{"compound": "GaInS₃", "space_group": "C2/m", "system": "+1% biaxial strain in the (100) plane", "method": "PBE0@PBE", "calculated bandgap [eV]": 2.17, "experiment": "unstrained GaInS3 (P61): band gap 2.73 eV (imaging spectroscopic ellipsometry)"}
{"compound": "In5P2As3", "space_group": "Imm2", "system": "+1.5% biaxial strain in the (010) plane, other dimensions held", "method": "GGA-PBEsol", "calculated bandgap [eV]": 0.00, "experiment": "In5P2As3 (alloy, F-43m): band gap 0.79 eV (film, 77 K, photoluminescence)"}
{"compound": "InS", "system": "sheet", "method": "LDA", "calculated bandgap [eV]": 1.92}
{"compound": "Al₃Ga₂InN₆", "space_group": "P3m1", "system": "-2.4% biaxial strain in the (11-20) plane", "method": "GGA-PBEsol", "calculated bandgap [eV]": 1.09}
{"compound": "trigonal Te", "method": "GGA-PBEsol", "remark": "doubtful: the gap is so narrow that the bands may be crossed or inverted", "calculated bandgap [eV]": 0.14, "experiment": "band gap 0.33 eV (298 K)"}
{"compound": "zinc-blende HfC", "system": "at 12 GPa", "method": "HSE06@PBE", "calculated bandgap [eV]": 0.67}
{"compound": "CuAgS", "space_group": "Cmcm", "method": "HSE", "remark": "doubtful: the step to a band edge, which was taken from another method's bands, may not hold here", "calculated bandgap [eV]": 0.99, "experiment": "CuAgS (room-temperature orthorhombic (beta), Cmc21): band gap 0.9 eV (optical diffuse reflectance)"}
{"compound": "AlIn₂YO₆", "space_group": "R3", "system": "-0.8% uniaxial strain along [0001]", "method": "AM05", "calculated bandgap [eV]": 2.39}
{"compound": "Cd₄CuAs₃", "space_group": "P-6m2", "method": "rSCAN", "calculated bandgap [eV]": 0.00}
{"compound": "ordered Sn₀.₃₇₅Si₀.₁₂₅Ge₀.₅", "space_group": "P-43m", "system": "-2.4% biaxial strain in the (001) plane", "method": "GGA-PBEsol", "calculated bandgap [eV]": 0.00}
{"compound": "ordered Hg₀.₅Zn₀.₅Te", "space_group": "P-4m2", "system": "-4.5% uniaxial strain along [001], other dimensions held", "method": "mBJ", "calculated bandgap [eV]": 1.07}
{"compound": "Mo3Ru3P2", "space_group": "Pm", "system": "at 6 GPa", "method": "optB88-vdW", "calculated bandgap [eV]": 0.00}
{"compound": "Pb₄Ge₅C", "space_group": "R3m", "system": "on the lattice of Sn4Ge5C", "method": "GGA-PBE", "calculated bandgap [eV]": 0.00}
{"compound": "Al₄TeSe₂S", "space_group": "P3m1", "system": "on the lattice of Ga4TeSe2S", "method": "PBE0@PBE", "calculated bandgap [eV]": 2.04}
{"compound": "Fe4Ni", "space_group": "Fmmm", "system": "+1% biaxial strain in the (001) plane", "method": "WC", "calculated bandgap [eV]": 0.00}
{"compound": "AlGa₃P₂As₂", "space_group": "Amm2", "system": "-1.2% uniaxial strain along [010]", "method": "HSE06@PBE", "calculated bandgap [eV]": 1.79}